When Zr2PtNiGe4 (Pm) is calculated with TM, the density of states within about 0.4 eV of the Fermi level is 0.453 states/eV per atom.

We ran PBEsol on the (11-20) surface of rhombohedral CsReCl6 (R-3) (9.3 Å thick film) and found that its magnetic moment is 0.25 μB/atom.

When the (10-10) surface of K2Mg2Si2O7 (P-31m) (13.2 Å film) is calculated with MACE-MPA-0 (machine-learned potential), the surface energy is 0.61 J/m2.

When monoclinic Sc6O5 (C2/m) is calculated with LDA, the density of states within about 0.4 eV of the Fermi level is 0.486 states/eV per atom.

When 1T-titanium(IV) selenide (P-3m1) is calculated with HSE06+D3(BJ), the calculated band gap is 0.00 eV. In experiments on it, the band gap is 0.07 eV.

We ran SOGGA on Ba2NiF6 (P-3m1) (remark: doubtful: it includes the strain energy of another functional's geometry) and found that its formation energy is -3.12 eV/atom.

When the (010) surface of monoclinic GaAl4P4As (Cm) (5.8 Å thick film) is calculated with HSE06, the surface energy is 0.98 J/m2.

When hexagonal Mg2Ga (P63/mmc) is calculated with WC, the density of states within about 0.4 eV of the Fermi level is 0.404 states/eV per atom.

When the V_La (q = 0) defect (next to 1 In and 5 Te) in tetragonal La5InTe4 (I4/m) (calculated in a cell of 30 atoms) is calculated with r2SCAN, the density of states within about 0.4 eV of the Fermi level is 0.486 states/eV per atom.

We ran PBEsol on orthorhombic MoPd5 (Cmmm) and found that its calculated band gap is 0.00 eV.

We ran PBEsol on the (100) surface of orthorhombic Ca2ZnO3 (Cmc21) (11.2 Å thick film) and found that its ionization potential is 3.32 eV.

We ran LDA on Cl substituting for Te (3-fold site) in Mo3Te4 (R-3) (1 in 16) (remark: doubtful: it includes the strain energy of another functional's geometry) and found that its substitution energy is -1.47 eV.